Simulation summary

- intermetallic ZrPdSn in #194: DFT-LDA volume per atom 18.2 Å³/atom; vs experiment: ZrPdSn (F-43m): volume 21.05 Å³/atom (diffraction)
- β-HgS: PET-OMAD-S+D3(BJ) (machine-learned potential) (remark: without LO-TO splitting) highest optical phonon frequency at Γ 183 1/cm; vs experiment: HgS (F-43m): highest zone-centre phonon 177 cm⁻¹ (film, optical spectra)
- ordered In0.5Al0.5P in #122, biaxial ε_∥ = +1.5%, (001) plane: HISS+SOC theoretical lowest direct band-gap energy E_dir 2.417 eV, energy relative to the unstrained structure 3.912 meV atom⁻¹, average of the two in-plane principal stresses (tension taken as positive) 1.827 GPa; vs experiment: In0.5Al0.5P (alloy, F-43m): smallest direct gap 2.69 eV (film, 5 K)
- intermetallic BaSrCu2Ga2 in #164: r²SCAN+SOC DOS near E_F (about ±0.2 eV) 0.909 states/eV per atom
- orthorhombic GaLaO3, biaxial ε_∥ = +1.5%, (001) plane: CHGNet 0.3.0+D3(BJ) (machine-learned potential) energy relative to the unstrained structure 3.685 meV atom⁻¹, average of the two in-plane principal stresses (tension taken as positive) 3.178 GPa
- TmBi2O4Br in P4/mmm, -1.5% biaxial strain in the (001) plane: r2SCAN meta-GGA net spin moment 0.25 Bohr magnetons per atom
- ordered InAs0.5Sb0.5 in #25: LAK (remark: doubtful: it includes the strain energy of another functional's geometry) ΔH_f -0.36 eV atom⁻¹
- intermetallic MgLaAl2 in #123: DFT (PBEsol) (remark: without LO-TO splitting) highest optical phonon frequency at Γ 234 1/cm
- intermetallic TaMoCo2 in #65: r2SCAN meta-GGA compression modulus 256 GPa
- lithium iridium selenide LiIrSe2 in #164: DFT-LDA CBM effective mass 0.29 m0
- NiAs-type AlAs: HSE06 hybrid DFT (remark: doubtful: it includes the strain energy of another functional's geometry) ΔH_f -0.33 eV atom⁻¹; vs experiment: AlAs (F-43m): formation enthalpy -28 kcal/mol
- Br2CaCl2Li2 in #65: PBEsol+D3(BJ) lowest Γ-point phonon frequency excluding acoustic modes (imaginary reported as negative) 70.60 1/cm
- intermetallic MgYZnGa in #216, using the MgYAuGa cell parameters: BEEF-vdW lowest Γ-point phonon frequency excluding acoustic modes (imaginary reported as negative) 122.2 1/cm
- Sn2S2SeTe in P3m1: vdW-DF3-opt2 volume per atom 25.7 Å³/atom
- magnesium platinum silicide MgPtSi in #129: OFR2 ΔH_f -0.51 eV atom⁻¹
- Hf2InN in P63/mmc: MACE-MPA-0 (machine-learned potential) volume per atom 16.8 Å³/atom
- intermetallic TiTaCr4 in #216, biaxial ε_∥ = -2%, (110) plane: HSE06 hybrid DFT theoretical band gap E_g 0.00 eV
- potassium rubidium palladium hydride KRb3Pd2H4 in #38, under uniaxial strain of -1.6% in the [010] direction: HSE06 hybrid DFT lattice parameter a 6.096 Å, unit cell dimension b 5.983 Å, lattice parameter c 12.81 Å, calculated density 3.641 g/cc, average nearest-neighbor distance 2.205 Å, shortest Pd–X distance (X in the first shell) 1.691 Å
- WMoSe4 in R3m: r²SCAN+rVV10 volume per atom 20.7 Å³/atom
- BaGeSi in #187: vdW-DF3-opt2 volume per atom 26.6 Å³/atom
- CdSnSSe in R-3m: DFT-LDA theoretical band gap E_g 0.00 eV
- lanthanum aluminum lutetium oxide LaAl2LuO6 in #156: DFT (PBEsol) (remark: without LO-TO splitting) highest optical phonon frequency at Γ 821 1/cm
- monoclinic InO4Ta: HSE12s volume per atom 11.9 Å³/atom; vs experiment: volume 11.98 Å³/atom (diffraction)
- strontium cobalt silicide SrCoSi in #129: PET-OMat-S (machine-learned potential) elastic constant C44 5.36 GPa, ν_H 0.165, polycrystalline longitudinal sound velocity 3.204 km/s, v_t (polycrystal) 2.030 km/s, θ_D from the mean sound velocity 233.5 K
- In4AlN5 in Imm2, +2.4% uniaxial strain along [010], other dimensions held: SevenNet-l3i5 (machine-learned potential) (remark: without LO-TO splitting) highest optical phonon frequency at Γ 632 1/cm
- ordered Ta0.8Nb0.2W in #123: MS1 volume per atom 16.5 Å³/atom
- yttrium aluminum carbide YAl3C3 in #194, using the ScAl3C3 cell parameters: PBEsol+SOC DOS near E_F (about ±0.4 eV) 0.059 states/eV per atom
- Li2H6PtO6 in P-3, -2.25% biaxial strain in the (0001) plane, other dimensions held: MACE-MPA-0+D3(BJ) (machine-learned potential) (remark: without LO-TO splitting) highest optical phonon frequency at Γ 3263 1/cm
- NaSbS3 in Cmc21: r²SCAN+D3(BJ) (remark: doubtful: it relaxed to a cell whose proportions differ from the given one's by over 8%) theoretical band gap E_g 0.00 eV
- mercury aluminum selenide HgAl2Se2 in #166: r2SCAN meta-GGA volume per atom 28.0 Å³/atom
- L12 Ir3Nb: DFT (PBEsol) volume per atom 14.6 Å³/atom; vs experiment: volume 14.75 Å³/atom (diffraction)
- IOY in #166: r²SCAN+D3(BJ) theoretical band gap E_g 2.52 eV